Computed values

Compound	Space group	lab value	Theory	Result
C14 Mn2Ta	-	volume 13.26 Å³/atom (diffraction)	PET-OMat (a learned potential that was trained on PBE), at its own relaxed structure and not DFT's	atomic volume 13.1 Å3/atom
monoclinic Mo2S3 (molybdenum(III) sulfide)	P21/m, monoclinic	-	BLYP	cell length a 6.306 angstrom; b lattice parameter 3.302 angstrom; c lattice constant 8.906 angstrom; lattice parameter β 103.16 degrees
vacancy-ordered double perovskite cesium hexabromotellurate(IV)	Fm-3m, cubic	-	HSE06	E_f -1.17 eV per atom
tetragonal Ga3Co	P42/mnm, tetragonal	formation enthalpy -117.6 kJ/mol (powder, 298 K, direct synthesis calorimetry)	HSEsol	E_f -0.18 eV per atom